## sulfur dioxide (space group #4)
LDA results
remark: doubtful: it relaxed to a cell whose proportions differ from the given one's by over 8%
volume: 15 Å³/atom
experimental value: SO2 (Aea2): volume = 18.45 Å³/atom (143 K, diffraction)

## Ca1 N4 Sr1 Zr2 (space group #99)
r2SCAN0 results
volume: 16 Å³/atom

## sodium tungstate (space group #121)
r2SCAN results
volume: 19 Å³/atom
experimental value: Na2WO4 (Fd-3m): volume = 13.59 Å³/atom (298 K, diffraction)

## B2 O5 Sr1 Zn1 (space group #5)
SevenNet-0+D3(BJ) (machine-learned potential) results
volume: 12 Å³/atom

## S1 Sn1 Te1 (space group #166)
r2SCAN+D3(BJ) results
volume: 27 Å³/atom

## Al2 Bi3 In2 P1 (space group #156)
HSE06 results
volume: 32 Å³/atom

## In1 Mg2 Ru1 (space group #44)
r2SCAN-L results
volume: 18 Å³/atom

## Ga1 Hg3 La4 (space group #166)
PET-OMAD-S (machine-learned potential) results
volume: 27 Å³/atom

## Ag1 O1 Pr1 (space group #129)
MACE-MPA-0 (machine-learned potential) results
volume: 21 Å³/atom

## O5 Sc2 Sr2 (space group #123)
B3LYP results
volume: 15 Å³/atom

## N2 O2 Pt1 (space group #166), (0001) in-plane biaxial strain of +4.5%
MACE-MPA-0+D3(BJ) (machine-learned potential) results
remark: doubtful: it relaxed to a cell whose proportions differ from the given one's by over 8%
volume: 16 Å³/atom

## tantalum diboride (space group #166)
r2SCAN+rVV10 results
volume: 10 Å³/atom
experimental value: TaB2 (P6/mmm): volume = 8.81 Å³/atom (diffraction)